Calculated properties

[DFT (PBEsol)] WMoSi4 (C2/m), (100) surface, 11.7 Å film: work function = 4.52 eV
[DFT (PBEsol)] CsCl-type ScRu, (110) facet, 13.6 Å film: work function = 3.76 eV
[DFT (PBEsol)] La2PtAu (#38), (010) facet, 5.9 Å film: work function = 3.27 eV
[DFT (PBEsol)] LiNiSSe (P3m1), (11-20) surface, 5.2 Å film: work function = 4.80 eV
[DFT (PBE)] NbW (Cmmm), (010) surface, 13.5 Å film: work function = 4.58 eV
[DFT (PBEsol)] TiMoSi4 (F222), (110) surface, 6.0 Å film: work function = 4.14 eV
[DFT (PBEsol)] fluorite-type CoSi2 (Fm-3m), (110) surface, 15.0 Å film: work function = 4.97 eV [measured: CoSi2 (Fm-3m): work function 4.4 eV (approximate mid-value of reported values)]
[optB86b-vdW] carbon (#166), ultrathin sheet, 4 layers (remark: doubtful): work function = 4.42 eV [measured: C (monolayer graphene, P63/mmc): work function 4.52 eV (monolayer, scanning Kelvin probe force microscopy)]